PET-MAD-S 1.6 (machine-learned potential) run on Zn3Se2Te (P3m1) finished: incompressibility = 55 GPa
MACE-MPA-0 (machine-learned potential) run on ZrCoAs (F-43m) finished: incompressibility = 193 GPa
PBEsol run on yttrium oxide (Pbcn) finished: incompressibility = 157 GPa; vs lab value: Y2O3 (Ia-3): bulk modulus = 149.5 GPa (single crystal, Brillouin scattering)
PBE run on tin carbide (R-3m) finished: incompressibility = 93 GPa
LDA run on MnSi2 (I4/mcm) finished: incompressibility = 203 GPa
PBE run on Mg3O2Se (P-3m1) finished: incompressibility = 102 GPa
SevenNet-0 (machine-learned potential) run on CuZn2O3 (P3m1) finished: incompressibility = 128 GPa
PBE run on praseodymium nitride (Fm-3m) finished: incompressibility = 119 GPa
MACE-MPA-0 (machine-learned potential) run on CaCdAl (P-62m) finished: incompressibility = 40 GPa
rev-vdW-DF2 run on CdBrI (P3m1) finished: incompressibility = 19 GPa
MACE-MPA-0+D3(BJ) (machine-learned potential) run on Sr2InSbO6 (P4/mmm) finished: incompressibility = 125 GPa
PET-MAD-S 1.6 (machine-learned potential) run on RuCu3Al8 (C222) finished: incompressibility = 112 GPa
MACE-MPA-0 (machine-learned potential) run on BaSrHf2O6 (Fm-3m) finished: incompressibility = 162 GPa
LDA run on cubic SrHfO3 (Pm-3m) finished: incompressibility = 192 GPa
PET-MAD-S 1.6 (machine-learned potential) run on Cd4MgSe5 (I-4m2) finished: incompressibility = 48 GPa
PET-OMAD-S (machine-learned potential) run on Mg2YCAs (P4mm) finished: incompressibility = 75 GPa